Simulation summary

Lu₂SiCl₂ (C2/m, No. 12) was studied in rev-vdW-DF2, where its average volume per atom equals 24.3 Å^3/atom.

Within PET-MAD-S 1.6 (machine-learned potential), HgGa2Se2 (C2/m) is found to have an average volume per atom of 27.3 Å^3/atom.

Sc₆Zn₂CS (C2/m, No. 12) was studied in r²SCAN+rVV10, where its average volume per atom equals 18.9 Å^3/atom.

Within HSE06, ordered BaSe₀.₅Te₀.₅ (P4/mmm, No. 123) is found to have an average volume per atom of 40.3 Å^3/atom.

Mn₃FeB₄ (Pc, No. 7) was studied in MACE-MPA-0 (machine-learned potential), where its average volume per atom equals 7.8 Å^3/atom.

Within EAM (force field), TiCu₂ (P6/mmm, No. 191) is found to have an average volume per atom of 14.0 Å^3/atom.

Sn₆Te₃Se₂ (C2/m, No. 12) was studied in PBEsol, where its average volume per atom equals 28.5 Å^3/atom.

Within PBEsol, YbBi₂O₄I (P4/mmm, No. 123) is found to have an average volume per atom of 17.8 Å^3/atom. As measured, it has a volume of 17.92 Å³/atom (diffraction).